Calculated properties

r²SCAN run on Sc2As (space group P4/nmm) (remark: the magnetic order is undecided) finished: largest atomic moment = 0.27 μB, magnetisation = 0.06 T, size of the spin polarisation at Fermi level = 13 %, lead of parallel spins over the best other order = 0.9 meV per magnetic atom
r²SCAN+rVV10 run on CsSr7Ni12 (space group P3m1) (remark: the magnetic order is undecided) finished: largest atomic moment = 0.47 μB, magnetisation = 0.07 T, size of the spin polarisation at Fermi level = 31 %, lead of parallel spins over the best other order = 1 meV per magnetic atom
r²SCAN run on MnN (space group P4) finished: largest atomic moment = 3.46 μB, magnetisation = 0.07 T, size of the spin polarisation at Fermi level = 5 %, lead of parallel spins over the best other order = -127 meV per magnetic atom [measured: MnN (theta-MnN, tetragonally distorted NaCl type, I4/mmm): ordered moment = 3.3 μB (for Mn, 300 K, neutron powder diffraction)]
r²SCAN+rVV10 run on Ba4MnCu4Al (space group P2/m) finished: largest atomic moment = 4.01 μB, magnetisation = 0.00 T, size of the spin polarisation at Fermi level = 0.00 %, lead of parallel spins over the best other order = -9 meV per magnetic atom
r²SCAN run on Ba2Ti3VAs4O2 (space group Cmmm) finished: largest atomic moment = 1.73 μB, magnetisation = 0.00 T, size of the spin polarisation at Fermi level = 0.00 %, lead of parallel spins over the best other order = -79 meV per magnetic atom
r²SCAN run on CaIrO3 (space group Cmcm) (remark: the magnetic order is undecided) finished: largest atomic moment = 0.41 μB, magnetisation = 0.00 T, size of the spin polarisation at Fermi level = 0.00 %, lead of parallel spins over the best other order = -2 meV per magnetic atom [measured: saturation moment per atom = 0.008 μB (polycrystal, 5 K, SQUID magnetometry)]
r²SCAN+rVV10 run on Co2NS4 (space group Pca21) (remark: the magnetic order is undecided) finished: largest atomic moment = 1.10 μB, magnetisation = 0.23 T, size of the spin polarisation at Fermi level = 100 %, lead of parallel spins over the best other order = 0.0 meV per magnetic atom
r²SCAN run on Ti6VZn3Al18 (space group R-3) (remark: the magnetic order is undecided) finished: largest atomic moment = 1.15 μB, magnetisation = 0.04 T, size of the spin polarisation at Fermi level = 21 %, lead of parallel spins over the best other order = 2.5 meV per magnetic atom
r²SCAN run on YbMn2AsN (space group Cmcm) finished: largest atomic moment = 2.97 μB, magnetisation = 0.00 T, size of the spin polarisation at Fermi level = 0.00 %, lead of parallel spins over the best other order = -305 meV per magnetic atom
r²SCAN run on MnCo4Ge6 (space group I-42m) (remark: the magnetic order is undecided) finished: largest atomic moment = 4.27 μB, magnetisation = 0.37 T, size of the spin polarisation at Fermi level = 0.00 %, lead of parallel spins over the best other order = 4 meV per magnetic atom
r²SCAN run on BaRh3O6 (space group Cmcm) (remark: the magnetic order is undecided) finished: largest atomic moment = 0.18 μB, magnetisation = 0.00 T, size of the spin polarisation at Fermi level = 0.00 %, lead of parallel spins over the best other order = 0.0 meV per magnetic atom
r²SCAN+U run on YAg8Mn7F48 (space group P1) (remark: the magnetic order is undecided) finished: largest atomic moment = 2.47 μB, magnetisation = 0.17 T, size of the spin polarisation at Fermi level = 100 %, lead of parallel spins over the best other order = -14.6 meV per magnetic atom
r²SCAN+U run on Ca7Cu16PdO32 (space group P2) (remark: the magnetic order is undecided) finished: largest atomic moment = 0.43 μB, magnetisation = 0.02 T, size of the spin polarisation at Fermi level = 27 %, lead of parallel spins over the best other order = 2 meV per magnetic atom
r²SCAN run on Ti2Co2GeTe (space group Pmc21) (remark: the magnetic order is undecided) finished: largest atomic moment = 0.39 μB, magnetisation = 0.00 T, size of the spin polarisation at Fermi level = 0.00 %, lead of parallel spins over the best other order = -1 meV per magnetic atom
r²SCAN run on Ti4Al2Po (space group P4/nmm) finished: largest atomic moment = 1.45 μB, magnetisation = 0.00 T, size of the spin polarisation at Fermi level = 0.00 %, lead of parallel spins over the best other order = -148 meV per magnetic atom
r²SCAN run on LiFeO2 (space group C2/m) (remark: the magnetic order is undecided) finished: largest atomic moment = 3.88 μB, magnetisation = 0.00 T, lead of parallel spins over the best other order = -10 meV per magnetic atom [measured: LiFeO2 (tetragonal, I41/amd): ordered moment = 4.5 μB (for Fe, 77 K)]
r²SCAN+rVV10 run on AgMo2(PO4)3 (space group C2/c) finished: largest atomic moment = 1.07 μB, magnetisation = 0.00 T
r²SCAN+U run on BaBiMn3AlO7 (space group P31c) finished: largest atomic moment = 3.99 μB, magnetisation = 0.00 T, lead of parallel spins over the best other order = -73 meV per magnetic atom
HSE run on Heusler Cu2TiIn finished: largest atomic moment = 0.13 μB, magnetisation = 0.03 T
r²SCAN run on Sr4CrO6 (space group R-3c) (remark: the magnetic order is undecided) finished: largest atomic moment = 1.68 μB, magnetisation = 0.15 T, lead of parallel spins over the best other order = 0.6 meV per magnetic atom
HSE run on SrIr3O6 (space group C2/m) (remark: the magnetic order is undecided) finished: largest atomic moment = 0.19 μB, magnetisation = 0.08 T, lead of parallel spins over the best other order = 0.0 meV per magnetic atom
r²SCAN run on Sc16Pt7Ge8 (space group P1) finished: largest atomic moment = 0.11 μB, magnetisation = 0.02 T, size of the spin polarisation at Fermi level = 2 %
r²SCAN+U run on BiFeO4 (space group Cmmm) finished: largest atomic moment = 4.00 μB, magnetisation = 0.00 T, lead of parallel spins over the best other order = -71 meV per magnetic atom
r²SCAN run on Zr9Au4C6 (space group I4/mmm) (remark: the magnetic order is undecided) finished: largest atomic moment = 0.20 μB, magnetisation = 0.00 T, size of the spin polarisation at Fermi level = 0.00 %, lead of parallel spins over the best other order = -4 meV per magnetic atom